Calculated properties

C4Br4S3 [P-1] was studied in PBEsol+D3(BJ), where its ΔHf equals 0.01 eV per atom.
Within SevenNet-0 (machine-learned potential), Cs4SrCaMg2Bi4 [P1] (remark: doubtful: it relaxed to a cell whose proportions differ from the given one's by over 8%) is found to have a mean atomic volume of 44.5 Å³/atom.
W2SSeTe2 [P3m1] was studied in GW (G0W0@r²SCAN), where its theoretical direct band gap equals 1.538 eV.
Measurements on TiPd2 (MoSi2 type, I4/mmm) at ambient pressure find a = 3.24, c = 8.48 Å. TiPd2 [I4/mmm] (10 GPa) was studied in r2SCAN, where its length of lattice vector a equals 3.195 Å, its c lattice constant equals 8.544 Å, its crystal density equals 9.926 g/cm3, its mean nearest-neighbour distance equals 2.632 Å, its shortest Ti nearest-neighbour distance equals 2.632 Å and its maximum distance from Ti to its first-shell neighbors equals 3.195 Å.
CsRbPdC2 [P3m1] was studied in LDA, where its second-order elastic constant C33 equals 261.4 GPa, its second-order elastic constant C44 equals 4.55 GPa and its Voigt-Reuss-Hill Poisson ratio ν_VRH equals 0.334.
Experimentally, Ag3AsO4 (P-43n) has an optical gap of 1.55 eV (from a Tauc plot for direct transitions, at an unstated temperature, by diffuse reflectance, on a powder). Ag3AsO4 [R3c] (-0.5% uniaxial strain along [11-20]) was studied in GW (G0W0@HSE06), where its theoretical band gap equals 1.79 eV.
Within MS-B86bl, CrFe2Si3 [Cmmm] is found to have a density of states N(E) averaged over approximately EF ± 0.2 eV of 0.309 states/eV per atom, a spin polarisation near the Fermi level of -1.21 % and a largest local spin magnetic moment μ_spin of 2.061 Bohr magnetons.
HfTa2Pt2S10 [C2/m] (4.5 GPa) was studied in r²SCAN+D3(BJ), where its density of states N(E) averaged over approximately EF ± 0.4 eV equals 0.282 states/eV per atom.
TeCl [P-1] was studied in rev-vdW-DF2 (remark: doubtful: it relaxed to a cell whose proportions differ from the given one's by over 8%), where its theoretical band gap equals 0.69 eV.
Within PBEsol+DMFT, Ni3Fe [Pmmn] ((001)-plane biaxial strain: -2%) is found to have a largest persistent d-electron local moment in the paramagnet of 2.354 Bohr magnetons and an instantaneous d-shell moment (maximum over sites) of 2.646 Bohr magnetons.
Within r2SCAN, TaCoAg [Cmcm] (-1.6% uniaxial strain along [010]) is found to have a maximum distance from Ag to its first-shell neighbors of 3.217 Å and an avg. transverse strain εT of 0.390 %.
SO4 [C2/c] was studied in HSE06+D3(BJ), where its total magnetic moment per atom equals 0.40 μB per atom.
Within GW (G0W0@HSE06), C6H4F8N2O6 [P-1] ((100)-plane biaxial strain: -0.8%) is found to have a theoretical direct band gap of 9.658 eV.
NbCo3Al2 [P4/mmm] was studied in LDA (remark: doubtful: it includes the strain energy of another functional's geometry), where its ΔHf equals -0.51 eV per atom.
An atomically thin sheet of PbI2 (in-plane strain: -0.5%, biaxial) was studied in LDA, where its electron band mass equals 0.23 mₑ.
Au5NiBi [P4/mmm] was studied in LDA, where its mean atomic volume equals 18.4 Å³/atom.